Calculated properties

Sr2Zn5Al5 (space group Pmmm) | DFT-r2SCAN | shear modulus G: 40 GPa | elastic modulus (E): 100 GPa
NdAgHg (space group P-6m2) | r2SCAN+rVV10 | shear modulus G: 28 GPa | elastic modulus (E): 75 GPa
Ag2HgSiO4(111) slab (space group Fmm2) | DFT-r2SCAN | surface energy: 0.58 J/m^2
NaFe2Si2 (space group I4/mmm) | DFT-r2SCAN | bulk modulus B: 105 GPa
GeS2 (space group R-3m) | Boltzmann equation in r2SCAN+rVV10 | wave-like tunneling fraction of the lattice thermal conductivity at 300 K from the Boltzmann transport equation with r2SCAN: 2.10 % | mean phonon Γ/ω at 300 K (r2SCAN BTE): 2.37 % | mean phonon thermal conductivity κph at 300 K calculated using r2SCAN with van der Waals corrections: 8.3 W/(m K)
La2Te (space group R-3m) | DFT-PBEsol | formation enthalpy: -0.83 eV/atom
CaAuSn(010) slab (space group Imm2) | DFT-r2SCAN | surface energy: 0.78 J/m^2
NiSi3P4 (space group I-42m) | Boltzmann equation in r2SCAN | wave-like tunneling fraction of the lattice thermal conductivity at 300 K from the Boltzmann transport equation with r2SCAN: 0.27 % | lattice thermal conductivity anisotropy ratio κ_max/κ_min at 300 K (BTE, r2SCAN): 1.16 | lowest directional κL at 300 K (r2SCAN): 41.9 W/(m K) | mean phonon Γ/ω at 300 K (r2SCAN BTE): 0.40 % | directionally averaged lattice thermal conductivity κL at 300 K from the r2SCAN phonon BTE: 46.39 W/(m K) [experiment: thermal conductivity 10 W/(m K) (polycrystal, 300 K, PPMS thermal transport option)]
NaHf3S6 (space group P-3m1) | r2SCAN+rVV10, from the Fermi surface | average Drude plasma frequency: 2.64 eV
B1 LuN | DFT-r2SCAN | bulk modulus B: 186 GPa
Ca4PBr5 (space group C2/m) | strained cells' levels (r2SCAN, without spin-orbit coupling) | conduction-band deformation potential: 2.3 eV
Li2MgGeTe4 (space group I-4) | phonons at Γ and the response to a field (r2SCAN+rVV10) | ε_static as supplied to AMSET: 8.2 | effective PO phonon energy ħω_PO: 31 meV